- tetragonal Ni4HfS4 (I-42m), +1% biaxial strain in the (110) plane, other dimensions held: HSE06 hybrid DFT D(E) averaged from about 0.2 eV below to about 0.2 eV above E_F 0.585 states/eV per atom, energy difference ΔE with respect to the unstrained lattice 2.185 meV atom⁻¹, average in-plane stress (tensile positive) 2.055 GPa
- L10 PtNi (P4/mmm), +1.5% shear strain between [001] and [100]: v2-sregTM D(E) averaged from about 0.2 eV below to about 0.2 eV above E_F 1.054 states/eV per atom, mean Fermi speed 3.936 10⁵ m/s, electron spin polarization in an energy window around E_F -54.81 %, maximum local spin moment 0.797 Bohr magnetons [experiment: unstrained Ni0.5Pt0.5 (alloy, Fm-3m): ordered moment = 0.28 μB (for Ni, magnetic diffuse neutron scattering)]
- monoclinic Ge2Sn3C3 (Pm), +0.75% uniaxial strain along [100]: DFT-LDA D(E) averaged from about 0.2 eV below to about 0.2 eV above E_F 0.055 states/eV per atom
- tetragonal AsSeO (I4/mmm): PBEsol+D3(BJ) D(E) averaged from about 0.2 eV below to about 0.2 eV above E_F 0.116 states/eV per atom
- SrMgPd2Hg (I-4m2), on the lattice of SrMgPd2Zn: r2SCAN meta-GGA D(E) averaged from about 0.2 eV below to about 0.2 eV above E_F 0.335 states/eV per atom, modulus of rigidity (Hill average) 20.50 GPa, VRH-averaged elastic modulus E 57.41 GPa, elastic constant C11 113.6 GPa, elastic constant C12 69.37 GPa, elastic constant C13 98.46 GPa
- trigonal MoSnPtTe6 (P3m1): MS-PBEl D(E) averaged from about 0.2 eV below to about 0.2 eV above E_F 0.550 states/eV per atom
- tetragonal RuCr8 (I4/mmm): OFR2 D(E) averaged from about 0.2 eV below to about 0.2 eV above E_F 0.945 states/eV per atom
- PdSe (R-3m): vdW-DF2 D(E) averaged from about 0.2 eV below to about 0.2 eV above E_F 0.721 states/eV per atom, mean Fermi speed 5.109 10⁵ m/s
- tetragonal RhNb2Ta3 (P4/mmm), -0.75% biaxial strain in the (001) plane: DFT (PBEsol) D(E) averaged from about 0.2 eV below to about 0.2 eV above E_F 0.826 states/eV per atom, energy difference ΔE with respect to the unstrained lattice 2.143 meV atom⁻¹, average in-plane stress (tensile positive) -2.419 GPa
- monoclinic Co2RuFeY4 (Pm), -0.75% biaxial strain in the (010) plane: DFT (PBEsol) D(E) averaged from about 0.2 eV below to about 0.2 eV above E_F 0.968 states/eV per atom, electron spin polarization in an energy window around E_F -31.92 %, maximum local spin moment 1.269 Bohr magnetons, energy difference ΔE with respect to the unstrained lattice 0.883 meV atom⁻¹, average in-plane stress (tensile positive) -0.961 GPa
- tetragonal Ga3NiLa (I4mm): SCAN D(E) averaged from about 0.2 eV below to about 0.2 eV above E_F 0.467 states/eV per atom
- Zr2GaB (R-3m), -1% biaxial strain in the (11-20) plane: optB88-vdW D(E) averaged from about 0.2 eV below to about 0.2 eV above E_F 0.474 states/eV per atom, mean Fermi speed 4.599 10⁵ m/s
- trigonal WCsSO6 (P312): r2SCAN meta-GGA D(E) averaged from about 0.2 eV below to about 0.2 eV above E_F 0.223 states/eV per atom
- AuPt5 (C2/m), at 16 GPa: DFT-LDA D(E) averaged from about 0.2 eV below to about 0.2 eV above E_F 1.386 states/eV per atom
- rhombohedral Sb3Se4 (R-3m), -3.6% uniaxial strain along [11-20], other dimensions held: rev-vdW-DF2 D(E) averaged from about 0.2 eV below to about 0.2 eV above E_F 0.473 states/eV per atom, energy difference ΔE with respect to the unstrained lattice 6.780 meV atom⁻¹, axial stress under uniaxial loading (tensile positive) -2.161 GPa
- CoNi2Ge (P4/mmm): DFT (PBEsol) D(E) averaged from about 0.2 eV below to about 0.2 eV above E_F 0.933 states/eV per atom, mean Fermi speed 1.634 10⁵ m/s, electron spin polarization in an energy window around E_F -46.61 %, maximum local spin moment 0.629 Bohr magnetons
- hexagonal NiRu9 (P-6m2), -2.4% biaxial strain in the (0001) plane: r2SCAN meta-GGA D(E) averaged from about 0.2 eV below to about 0.2 eV above E_F 0.845 states/eV per atom, energy difference ΔE with respect to the unstrained lattice 36.20 meV atom⁻¹, average in-plane stress (tensile positive) -18.78 GPa
- TaRu2Ni3Al4 (P4mm): r²SCAN+rVV10 D(E) averaged from about 0.2 eV below to about 0.2 eV above E_F 0.512 states/eV per atom
- ScMnPt4 (F-43m): DFT (PBEsol) D(E) averaged from about 0.2 eV below to about 0.2 eV above E_F 0.729 states/eV per atom, electron spin polarization in an energy window around E_F -37.45 %, maximum local spin moment 4.086 Bohr magnetons
- Ta2VFe3 (R-3m), +4.5% biaxial strain in the (0001) plane, other dimensions held: DFT-LDA D(E) averaged from about 0.2 eV below to about 0.2 eV above E_F 1.431 states/eV per atom, maximum local spin moment 0.000 Bohr magnetons
- Sr3Ga2As4 (C2/m), -0.5% uniaxial strain along [010]: AM05 D(E) averaged from about 0.2 eV below to about 0.2 eV above E_F 0.080 states/eV per atom
- SrMoS3 (Pm-3m), at 4.5 GPa: r2SCAN meta-GGA D(E) averaged from about 0.2 eV below to about 0.2 eV above E_F 0.468 states/eV per atom
- Y2ZrO2 (I4/mmm): DFT-LDA D(E) averaged from about 0.2 eV below to about 0.2 eV above E_F 1.017 states/eV per atom
- trigonal GaZnCuO3 (P3m1), on the lattice of CuZnAlO3: optB88-vdW D(E) averaged from about 0.2 eV below to about 0.2 eV above E_F 0.668 states/eV per atom